Computed values

r²SCAN gives Au2ZnSnS4 (space group I-42m, no. 121) a cell length a of 5.535 Å, a lattice parameter c of 11.80 Å, a mass density of 6.489 g/cm³ and a mean nearest-neighbour distance of 2.405 Å.

PBEsol predicts that HfZr (space group P-6m2, no. 187) (under biaxial strain of +2% in the (0001) plane) has a cell length a of 3.232 Å, a lattice parameter c of 4.986 Å, a mass density of 9.931 g/cm³, a mean nearest-neighbour distance of 3.114 Å, a shortest bond length from Zr to its first coordination sphere of 3.114 Å and a longest Zr–neighbour distance in the first coordination sphere of 3.232 Å.

PBEsol predicts that gamma-nickel orthosilicate (under biaxial strain of +1.2% in the (111) plane) has a cell length a of 8.055 Å, a mass density of 5.326 g/cm³, a mean nearest-neighbour distance of 1.778 Å, a shortest bond length from Si to its first coordination sphere of 1.669 Å, a longest Si–neighbour distance in the first coordination sphere of 1.671 Å and an ε_zz (z normal to the (111) plane) of -1.168 %. Experimentally, Ni2SiO4 (spinel, Fd-3m) has a = 8.02 Å (high-pressure form). Experimentally, unstrained Ni2SiO4 (spinel, Fd-3m) has a density of 5.351 g/cm³ (single crystal, 298 K).

PBE predicts that ScIn3N4 (space group Pm-3m, no. 221) (-1.2% axial strain in the [111] direction) has a cell length a of 4.657 Å, a mass density of 7.325 g/cm³, a mean nearest-neighbour distance of 2.329 Å, a shortest bond length from In to its first coordination sphere of 2.329 Å, a longest In–neighbour distance in the first coordination sphere of 2.329 Å and a mean lateral strain ε_lat of 0.242 %.

PBEsol gives antifluorite K2PtCl6 (space group Fm-3m) a cell length a of 9.711 Å, a mass density of 3.524 g/cm³ and a mean nearest-neighbour distance of 2.564 Å. Experimentally, K2PtCl6 (Fm-3m) has a = 9.75 Å (cubic) and a density of 3.499 g/cm³ (cubic, 297 K).

PBE predicts that Hf3ZrO8 (space group P-42m, no. 111) (under biaxial strain of +1.6% in the (001) plane) has a cell length a of 5.183 Å, a lattice parameter c of 5.219 Å, a mass density of 8.938 g/cm³, a mean nearest-neighbour distance of 2.090 Å, a shortest bond length from Zr to its first coordination sphere of 2.094 Å and a longest Zr–neighbour distance in the first coordination sphere of 2.094 Å.

PBEsol predicts that a 2D form of NaSbSeTe (-1.2% uniaxial strain along the shortest lattice vector) has a cell length a of 4.176 Å, a cell length b of 4.290 Å, a mean nearest-neighbour distance of 2.744 Å, a height difference Δz between the highest and lowest atoms of 9.567 Å, a shortest bond length from Na to its first coordination sphere of 2.993 Å and a longest Na–neighbour distance in the first coordination sphere of 3.290 Å.

PBEsol gives NaTa3O8 (space group Pmmn) (+1.2% uniaxial strain along [010]) a cell length a of 3.792 Å, a cell length b of 8.870 Å, a lattice parameter c of 10.24 Å, a mass density of 6.691 g/cm³, a mean nearest-neighbour distance of 1.905 Å and a shortest bond length from Ta to its first coordination sphere of 1.772 Å.

PBE predicts that cubic BaFeO3 (space group Pm-3m) (spins alternating (001) planes) has a cell length a of 3.972 Å, a mass density of 6.390 g/cm³ and a mean nearest-neighbour distance of 2.147 Å. Experiment gives BaFeO3 (cubic perovskite, Pm-3m) a = 3.97 Å (powder). Experiment gives BaFeO3 (perovskite type) a density of 6.303 g/cm³ (X-ray cell volume).

PBE gives Mg3CdO4 (space group Pm-3m) (-0.5% biaxial strain in the (111) plane) a cell length a of 4.426 Å, a mass density of 4.776 g/cm³, a mean nearest-neighbour distance of 2.213 Å, a shortest bond length from Cd to its first coordination sphere of 2.213 Å, a longest Cd–neighbour distance in the first coordination sphere of 2.213 Å and an ε_zz (z normal to the (111) plane) of 0.286 %.

PBEsol gives NiAl6 (space group R-3m, no. 166) (under biaxial strain of -2.4% in the (0001) plane) a cell length a of 2.747 Å, a lattice parameter c of 46.80 Å, a mass density of 3.592 g/cm³, a mean nearest-neighbour distance of 2.621 Å, a shortest bond length from Al to its first coordination sphere of 2.451 Å and a longest Al–neighbour distance in the first coordination sphere of 2.876 Å.

PBE gives bunsenite (nickel oxide) a cell length a of 4.213 Å, a mass density of 6.633 g/cm³, a mean nearest-neighbour distance of 2.107 Å, a shortest bond length from O to its first coordination sphere of 2.107 Å and a longest O–neighbour distance in the first coordination sphere of 2.107 Å. Experiment gives NiO (Fm-3m) a = 4.18 Å and a density of 6.67 g/cm³ (slightly nickel-deficient).

PBEsol gives rock-salt PbS (space group Fm-3m) (at 4 GPa) a cell length a of 5.788 Å, a mass density of 8.196 g/cm³, a mean nearest-neighbour distance of 2.894 Å and a mean S-site bond distance (CN = 6) of 2.894 Å. As measured, PbS (cubic, Fm-3m) at ambient pressure has a density of 7.5 g/cm³. As measured, PbS (galena, Fm-3m) at ambient pressure has a = 5.936 Å.

PBEsol gives CoNiCu (space group I4mm, no. 107) (+1% axial strain in the [110] direction) a cell length a of 2.473 Å, a lattice parameter c of 10.53 Å, a mass density of 9.340 g/cm³, a mean nearest-neighbour distance of 2.425 Å, a shortest bond length from Cu to its first coordination sphere of 2.473 Å and a longest Cu–neighbour distance in the first coordination sphere of 2.525 Å.

PBEsol gives HfSi2O6 (space group C222, no. 21) a cell length a of 5.188 Å, a cell length b of 9.831 Å, a lattice parameter c of 5.983 Å, a mass density of 3.598 g/cm³, a mean nearest-neighbour distance of 1.657 Å and a shortest bond length from Si to its first coordination sphere of 1.621 Å.

PBEsol gives CaPbZr2O6 (space group Amm2, no. 38) (at 4 GPa) a cell length a of 4.081 Å, a cell length b of 8.026 Å, a lattice parameter c of 8.142 Å, a mass density of 6.547 g/cm³, a mean nearest-neighbour distance of 2.114 Å and a shortest bond length from Zr to its first coordination sphere of 1.999 Å.